| Compound | Space group | Case | Theory | Calculated band gap [eV] | measured |
|---|---|---|---|---|---|
| alpha-Sr₂VO₄ | - | - | revPBE | 0.0 | Sr2VO4 (I4/mmm): band gap 0.2 eV (film, optical conductivity) |
| monoclinic Sb₂S₃ | C2/m, no. 12 | 2D sheet, 1L | HSE06@PBE | 1.9 | bulk Sb2S3 (orthorhombic, Pnma): band gap 1.7 eV (300 K) |